Calculated properties

Pb₄S₂SeTe (P4mm), ε_[100] = +4.5%, uniaxial
functional: r2SCAN+SOC
mean atomic volume: 30.3 Å³/atom

Tl₃TaTe₄ (I4̄3m)
functional: HSE06
remark: without LO-TO splitting
maximum zone-center phonon frequency (no LO-TO splitting): 221 cm⁻¹

KAg2CuO2 (I4/mmm), on the lattice of KNa2CuO2
functional: HSE06
remark: doubtful
theoretical bandgap energy: 0.78 eV

Au₃Ag (Pmm2), at 4.5 GPa
functional: HSE06
remark: without LO-TO splitting
maximum zone-center phonon frequency (no LO-TO splitting): 164 cm⁻¹

Sc3In2GaN6 (P3m1)
functional: PBEsol
remark: without LO-TO splitting
maximum zone-center phonon frequency (no LO-TO splitting): 663 cm⁻¹

RbLiZnF₆ (P312), in the RbLiHgF₆ lattice
functional: r2SCAN
remark: doubtful: a missing or small moment may come from starting with too little spin, or none
lowest optical-branch frequency at the BZ center (negative for an imaginary mode): 55.13 cm⁻¹

Sb₃Al₂P₃As₂ (Imm2)
functional: BLYP
mean density of states in a window of roughly ±0.2 eV centred on EF: 0.299 states/eV per atom

VSnS₂Se₂ (Pm), at 6 GPa
functional: PBEsol+SOC
mean density of states in a window of roughly ±0.2 eV centred on EF: 0.524 states/eV per atom
maximum spin magnetic moment on a single atom: 0.847 Bohr magnetons
maximum on-site orbital magnetic moment (absolute value): 0.020 Bohr magnetons

HfTiAl2 (P4/mmm)
functional: PET-MAD-S 1.6 (machine-learned potential)
B0: 115 GPa

1T-titanium disulfide
functional: SCAN+rVV10
mean atomic volume: 19.2 Å³/atom
observed: volume 19.14 Å³/atom (diffraction)

OsGaTl (I4mm)
functional: PBEsol
remark: without LO-TO splitting
maximum zone-center phonon frequency (no LO-TO splitting): 211 cm⁻¹

ZrNi₄Ag (F4̄3m), +2.4% biaxial strain parallel to (001)
functional: PBEsol
room-temperature resistivity: 14.4 uOhm cm

Cu₂GaAlS₂Se₂ (C2)
functional: HSE06
formation energy per atom: -0.78 eV/atom

Sc₂InAlN₄ (R3̄m), ε_[0001] = -1%, uniaxial
functional: r2SCAN
elastic strain energy: 1.512 meV/atom
σ (uniaxial, tension positive): -4.111 GPa

NbTaC (P2₁/m)
functional: HSE06
formation energy per atom: -0.73 eV/atom

Na₂PdH₄ (I4/mmm)
functional: HSE06
lattice constant a: 5.316 angstrom
c: 6.539 angstrom
crystallographic density Dx: 2.811 g/cm³
average nearest-neighbor distance: 1.887 angstrom